Q: What does PBEsol give for Mo6WC7 (P-6m2) (+1.6% equibiaxial strain in (11-20), other strain components zero)?
A: The density of states within about 0.4 eV of the Fermi energy is 0.220 states/eV per atom, the strain energy E_s is 14.75 meV/atom and the half-trace of the in-plane stress tensor (compression negative) is 14.26 GPa.

Q: What does PBEsol give for Sn2Cu5Ag4Sb (Cm)?
A: The density of states within about 0.4 eV of the Fermi energy is 0.288 states/eV per atom.

Q: What does PBE+rVV10L give for MoSTe (P3m1) (+1% biaxial strain parallel to (0001))?
A: The density of states within about 0.4 eV of the Fermi energy is 0.119 states/eV per atom.

Q: What does revPBE give for SnMg14Li (Amm2)?
A: The density of states within about 0.4 eV of the Fermi energy is 0.383 states/eV per atom.

Q: What does PBE+D3(BJ) give for PtZrS2Se2 (P-3m1) (under +2.25% shear between [1-100] and [11-20])?
A: The density of states within about 0.4 eV of the Fermi energy is 0.154 states/eV per atom, the strain energy E_s is 1.827 meV/atom and the shear component of the stress tensor is 1.242 GPa.

Q: What does PBE give for MoTaSe3Te (P3m1)?
A: The density of states within about 0.4 eV of the Fermi energy is 0.414 states/eV per atom.

Q: What does LAK give for Ti2CN (Cmmm) (under +1.5% shear between [100] and [010])?
A: The density of states within about 0.4 eV of the Fermi energy is 0.290 states/eV per atom.

Q: What does rev-vdW-DF2 give for HfW3Se6Te2 (P-6m2)?
A: The density of states within about 0.4 eV of the Fermi energy is 0.189 states/eV per atom.

Q: What does r2SCAN give for Sn6SSe3Te2 (C2/m) (in the Ge6SSe3Te2 lattice)?
A: The density of states within about 0.4 eV of the Fermi energy is 0.147 states/eV per atom.

Task: estimate the WC result for AlCu3Ni2 (Pm) (+2.4% biaxial strain parallel to (001)).
Answer: density of states within about 0.4 eV of the Fermi energy 0.786 states/eV per atom, spin polarisation of the electronic states near the Fermi level -24.65 % and max. atomic spin moment m_s 0.369 μ_B

Task: estimate the LDA result for Zn6AuNi5 (Pmmm) (+3% equibiaxial strain in (100), other strain components zero).
Answer: density of states within about 0.4 eV of the Fermi energy 0.385 states/eV per atom, strain energy E_s 25.78 meV/atom and half-trace of the in-plane stress tensor (compression negative) 10.77 GPa

Q: What does LDA give for Mo2Re2S7Se (P3m1)?
A: The density of states within about 0.4 eV of the Fermi energy is 0.394 states/eV per atom.

Q: What does PBE give for Ni9Fe2Mn (Cmmm)?
A: The density of states within about 0.4 eV of the Fermi energy is 0.791 states/eV per atom, the spin polarisation of the electronic states near the Fermi level is -34.66 % and the max. atomic spin moment m_s is 3.192 μ_B.

Q: What does AM05 give for Ni2CoMn (Pmmm) (ε_[001] = -1%, uniaxial)?
A: The density of states within about 0.4 eV of the Fermi energy is 1.297 states/eV per atom and the max. atomic spin moment m_s is 2.798 μ_B.

Task: estimate the PBEsol result for AlTa3C2 (P63/mmc) (ε_[0001] = -1%, uniaxial).
Answer: density of states within about 0.4 eV of the Fermi energy 0.208 states/eV per atom, strain energy E_s 1.469 meV/atom and uniaxial stress (+ tensile, − compressive) -3.266 GPa

Q: What does PBE give for ordered ScAl0.5Ga1.5P3 (Cm) (pressure: 1.5 GPa)?
A: The density of states within about 0.4 eV of the Fermi energy is 0.291 states/eV per atom.

Task: estimate the PBE result for ordered TiNbSi1.25Ge0.75 (Pm) (ε_[100] = +1.5%, uniaxial).
Answer: density of states within about 0.4 eV of the Fermi energy 0.550 states/eV per atom

Task: estimate the r2SCAN result for Nb2Sr3S7 (C2/m) (pressure: 0.5 GPa).
Answer: density of states within about 0.4 eV of the Fermi energy 0.265 states/eV per atom

Task: estimate the r2SCAN result for HgPt2Te3 (P-3m1) (-3% biaxial strain parallel to (0001)).
Answer: density of states within about 0.4 eV of the Fermi energy 0.218 states/eV per atom, strain energy E_s 16.64 meV/atom and half-trace of the in-plane stress tensor (compression negative) -3.578 GPa

Task: estimate the PBEsol result for Co2Ge (Pnma) (ε_[100] = -2.25%, uniaxial).
Answer: density of states within about 0.4 eV of the Fermi energy 1.052 states/eV per atom, spin polarisation of the electronic states near the Fermi level -34.11 % and max. atomic spin moment m_s 0.823 μ_B

Q: What does r2SCAN give for W3V2TiN6 (Imm2) (uniaxially strained by +3% along [001], zero transverse strain)?
A: The density of states within about 0.4 eV of the Fermi energy is 0.364 states/eV per atom, the strain energy E_s is 16.82 meV/atom and the uniaxial stress (+ tensile, − compressive) is 18.54 GPa.

Task: estimate the r2SCAN result for Hf6CN5 (C2/m) (+0.8% uniaxial strain along [100]).
Answer: density of states within about 0.4 eV of the Fermi energy 0.248 states/eV per atom, strain energy E_s 1.106 meV/atom and uniaxial stress (+ tensile, − compressive) 4.016 GPa

Task: estimate the PW91 result for CsK2 (P63/mmc) (-3% biaxial strain in the (0001) plane).
Answer: density of states within about 0.4 eV of the Fermi energy 0.820 states/eV per atom

Q: What does r2SCAN give for WGeSi (Cm) (+1.6% uniaxial strain along [001])?
A: The density of states within about 0.4 eV of the Fermi energy is 0.160 states/eV per atom.

Q: What does LDA give for HfNb2Mo3N6 (P3m1) (+3% uniaxial strain along [1-100])?
A: The density of states within about 0.4 eV of the Fermi energy is 0.403 states/eV per atom.

Q: What does PBE give for HfTaNb2N4 (P-6m2) (P-6m2 order with 40% unlike pairs)?
A: The density of states within about 0.4 eV of the Fermi energy is 0.247 states/eV per atom.

Q: What does r2SCAN give for TaV4WC6 (P-6) (+0.8% biaxial strain in the (0001) plane)?
A: The density of states within about 0.4 eV of the Fermi energy is 0.836 states/eV per atom, the strain energy E_s is 2.425 meV/atom and the half-trace of the in-plane stress tensor (compression negative) is 4.840 GPa.

Q: What does LDA give for Cr5Te8 (C2/m) (remark: doubtful)?
A: The density of states within about 0.4 eV of the Fermi energy is 0.488 states/eV per atom.

Task: estimate the revPBE result for NiTi4P (P4/mcc) (-1.5% biaxial strain parallel to (100)).
Answer: density of states within about 0.4 eV of the Fermi energy 1.001 states/eV per atom

Task: estimate the r2SCAN result for WSeTe (Pm).
Answer: density of states within about 0.4 eV of the Fermi energy 0.247 states/eV per atom

Task: estimate the PBE result for Ga6Fe6Y (Immm).
Answer: density of states within about 0.4 eV of the Fermi energy 0.518 states/eV per atom, spin polarisation of the electronic states near the Fermi level -23.45 % and max. atomic spin moment m_s 1.913 μ_B
As measured, Ga6Fe6Y (alloy, I4/mmm) has an ordered moment of 1.68 μB (for Fe, 15 K, neutron powder diffraction).

Task: estimate the r2SCAN result for ordered NiPtGe0.5Si1.5 (Pm).
Answer: density of states within about 0.4 eV of the Fermi energy 0.265 states/eV per atom